First-principles data

## Pb₄ZnS₃Se₂ (#107)
DD-r2SCANH results
theoretical band gap: 1.0 eV

## VSiGe (P3212)
PET-OMat-S (machine-learned potential) results
minimum optical phonon frequency ω_min at the Γ point (imaginary modes negative): 135.2 1/cm

## tetrarooseveltite (BiAsO₄)
MACE-MPA-0 (machine-learned potential) results
average volume per atom: 13 Å3/atom
experiment: volume 12.58 Å³/atom (diffraction)

## SrIn₄Bi₂ (#12), constrained to the BaIn₄Bi₂ lattice
WC results
mean density of states in a window of roughly ±0.2 eV centred on EF: 0.550 states/eV per atom

## Eu₂Cu₂In (#71)
DFT (PBEsol) results
mean density of states in a window of roughly ±0.2 eV centred on EF: 1.347 states/eV per atom
spin polarization near the Fermi level: 56.79 %
VRH shear modulus G: 25.10 GPa
E_Hill: 65.47 GPa
maximum local spin moment: 6.763 Bohr magnetons
VRH Poisson's ratio: 0.304

## TiSi₃C₄ (#38), +2% (001) biaxial strain
GLLB-SC results
theoretical band gap: 2.6 eV

## Be2Sn2P3As (C2), +1.2% biaxial strain in the (001) plane
DD-r2SCANH results
theoretical band gap: 1.5 eV

## MgS₂ (#205)
DFT (r2SCAN) results
VRH shear modulus G: 42.71 GPa
E_Hill: 105.8 GPa
elastic stiffness c11: 126.5 GPa
elastic stiffness c12: 38.06 GPa
elastic stiffness c44: 41.72 GPa

## Y₂SeO₅ (#39), constrained to the Bi₂SeO₅ lattice
rVV10 results
minimum optical phonon frequency ω_min at the Γ point (imaginary modes negative): -83.83 1/cm

## ordered Ba₀.₅Ca₀.₅Si₂ (#119)
PET-OMat-S (machine-learned potential) results
VRH shear modulus G: 35.29 GPa
E_Hill: 87.62 GPa
elastic stiffness c11: 92.23 GPa
elastic stiffness c12: 29.62 GPa
elastic stiffness c13: 30.12 GPa
elastic stiffness c33: 157.4 GPa

## AlBP2 (Pmc21)
hybrid DFT (HSE06) results
theoretical band gap: 1.2 eV

## PdPt5Ge3 (Amm2)
DFT (PBEsol) results
remark: doubtful: the cell and its end members may not have kept one structure
enthalpy of mixing ΔH_mix from the P6̄2m end members Pt₂Ge and Pd₂Ge: -15.32 meV per atom